## L10 NiPt (P4/mmm), +1.5% shear strain between [001] and [100]
HSE results
computed band gap Eg: 0.00 eV
experimental value: unstrained Pt0.5Ni0.5 (alloy, disordered fcc, Fm-3m): band gap 0 eV (a metal, no gap)

## α-SnS, +1.6% biaxial strain in the (001) plane, other dimensions held
GGA-PBEsol results
remark: doubtful: it relaxed to a cell whose proportions differ from the given one's by over 8%
electron band mass: 0.21 mₑ
experimental value: unstrained SnS (orthorhombic, Pnma): electron mass 0.45 m_e (density-of-states)

## Cd2Zn4STe2Se3 (Cm)
GGA-PBEsol results
volume: 25.4 A^3/atom

## monoclinic C6H8N2 (P2_1/c)
r²SCAN+D3(BJ) results
longest N–neighbour distance in the first coordination sphere: 1.339 Å

## tetragonal Mg2ZnAl (P4mm)
LDA results
formation energy: 0.01 eV per atom

## monoclinic AgGaSeSO8 (C2/m), C2/m order with 0% unlike pairs
r²SCAN results
volume: 12.8 A^3/atom

## trigonal V2ZrS4Te2 (P-3m1), on the lattice of Hf2ZrS4Te2
N12-SX results
computed band gap Eg: 0.00 eV

## tetragonal RbAlS2 (P4_2/m)
PET-OMat-S+D3(BJ) (machine-learned potential) results
modulus of rigidity (Hill average): 5.26 GPa
E_Hill: 13.60 GPa
ΔE (vs. Immm phase): 51.03 meV/atom
Poisson's ratio (Voigt–Reuss–Hill average): 0.293
polycrystalline longitudinal elastic wave velocity vl: 3.002 km s⁻¹
polycrystalline transverse sound velocity: 1.625 km s⁻¹

## Pd2Si (Fm-3m)
HSE results
volume: 15.2 A^3/atom
experimental value: Pd2Si (P-62m): volume 13.94 Å³/atom (diffraction)

## monoclinic Ag2CaI4 (C2/m)
GGA-PBEsol results
mean high-frequency relative permittivity: 4.813
static refractive index n(0) averaged over directions: 2.194

## trigonal TiMo2Si3C6 (P3m1)
PET-OMat-S (machine-learned potential) results
modulus of rigidity (Hill average): 61.71 GPa
E_Hill: 167.6 GPa
C11: 309.6 GPa
C12: 114.6 GPa
C13: 133.7 GPa
C33: 403.2 GPa

## rhombohedral BaLa2Ir (R-3m), -1% biaxial strain in the (0001) plane
vdW-DF-cx results
volume: 36.3 A^3/atom

## AuPbBi (Fddd)
HSE results
remark: doubtful: it includes the strain energy of another functional's geometry
ΔE (vs. P3m1 phase): -7.71 meV/atom

## cubic PbNbO3 (Pm-3m)
LDA results
DOS near EF (about ±0.2 eV): 0.407 states/eV per atom

## Ir2Co (C2/m)
BEEF-vdW results
net magnetic moment μ: 0.67 μB per atom

## monoclinic C4H4O2 (P2_1), at 0.5 GPa
SOGGA11 results
computed band gap Eg: 3.73 eV

## monoclinic Sc2Cr2CSi2 (C2/m), +3% uniaxial strain along [001]
r²SCAN results
volume: 14.4 A^3/atom

## tetragonal AgCu2SbTe4 (I-42m)
r²SCAN results
DOS near EF (about ±0.2 eV): 0.167 states/eV per atom
modulus of rigidity (Hill average): 18.03 GPa
E_Hill: 48.26 GPa
C11: 64.45 GPa
C12: 42.91 GPa
C13: 41.89 GPa

## C15 PuNi2
LDA (VWN) results
DOS near EF (about ±0.2 eV): 2.325 states/eV per atom
spin polarisation near the Fermi level: 82.10 %
highest spin moment of any atom: 4.606 μ_B

## orthorhombic LaTiNO2 (I2_12_12_1), +2% biaxial strain in the (001) plane
GGA-PBEsol results
strain energy: 11.32 meV/atom
⟨σ∥⟩ (tension positive): 7.519 GPa

## orthorhombic BAl6P2As5 (Imm2)
GGA-PBEsol results
mh* (harmonic average over directions): 0.280 mₑ

## tetragonal Au2MnSiSe4 (I-42m)
GGA-PBEsol results
DOS near EF (about ±0.2 eV): 0.069 states/eV per atom
spin polarisation near the Fermi level: 56.94 %
highest spin moment of any atom: 4.062 μ_B

## C10H18Br2N4Se2Sn (P-1)
GAM results
computed band gap Eg: 3.30 eV

## rhombohedral Sc4RhCo2Hg (R-3m), +2.4% biaxial strain in the (0001) plane
MACE-MPA-0 (machine-learned potential) results
volume: 17.7 A^3/atom

## rhombohedral Nb5Ga2C3 (R-3m)
GGA-PBEsol results
formation energy: -0.64 eV per atom

## Mg2SbAs3 (Cmc21)
DD-r²SCANH results
computed lowest direct bandgap: 1.346 eV

## AgInSe2 (P42/m)
GGA-PBEsol results
remark: doubtful: it relaxed to a cell whose proportions differ from the given one's by over 8%
volume: 31.9 A^3/atom
experimental value: AgInSe2 (I-42d): volume 27.27 Å³/atom (diffraction)

## hexagonal Cs2Zn2AsP (P-6m2)
r²SCAN results
absorption edge at α = 10 μm⁻¹: 1.816 eV
reflectivity at 589 nm: 28.66 %
refractive index at 589 nm: 3.148
optical constant k at λ = 589 nm: 0.666
refractive index at 193 nm: 1.517
optical constant k at λ = 193 nm: 1.646

## rhombohedral Cd5S2SeTe2 (R-3m)
PET-MAD-S 1.6 (machine-learned potential) results
bulk modulus B: 63 GPa

## tetragonal Ti2Ag3 (I4/mmm), at 15 GPa
r²SCAN results
net magnetic moment μ: 0.41 μB per atom

## orthorhombic W5Ni (Cmmm)
EAM (force field) results
volume: 15.4 A^3/atom

## trigonal GaAlAsSb (P3m1), on the lattice of GaAlPSb
r²SCAN results
bulk modulus B: 77 GPa